DFT results

r2SCAN+rVV10 gives actinium fluoride (#194) a volume of 15.0 Å³/atom.

r2SCAN gives La3AlO6 (Cmc21) a volume of 15.6 Å³/atom.

r2SCAN+rVV10 predicts that Hg2As3Cl (#15) has a volume of 24.7 Å³/atom.

r2SCAN gives MgAs2P2 (#14) a volume of 21.6 Å³/atom.

r2SCAN predicts that AuSb8 (P-3m1) has a volume of 29.0 Å³/atom.

HSE06+D3 predicts that Cd(NO3)Br (#7) has a volume of 17.1 Å³/atom.

Experiment gives TaS2 (Fmm2) a volume of 35.06 Å³/atom (diffraction). optB86b-vdW predicts that 1T-TaS2 (P-3m1) has a volume of 19.2 Å³/atom.

r2SCAN gives ScMoB4 (#71) a volume of 9.1 Å³/atom.

r2SCAN gives BaRuRhB2 (#119) a volume of 17.8 Å³/atom.

r2SCAN gives Rb2HgSnSe4 (#121) a volume of 31.2 Å³/atom.

r2SCAN+rVV10 predicts that RbNaTiO3 (#63) has a volume of 14.6 Å³/atom.

r2SCAN predicts that LiCuSb (F-43m) has a volume of 18.1 Å³/atom.

As measured, CaCl2 (Pnnm) has a volume of 28.09 Å³/atom (diffraction). r2SCAN predicts that orthorhombic calcium chloride (#58) has a volume of 28.1 Å³/atom.

r2SCAN predicts that thallium triiodide (#12) has a volume of 44.7 Å³/atom.

r2SCAN gives ThTiO4 (#88) a volume of 13.1 Å³/atom.

r2SCAN predicts that cubic Laves phase LuAl2 (Fd-3m) has a volume of 19.0 Å³/atom.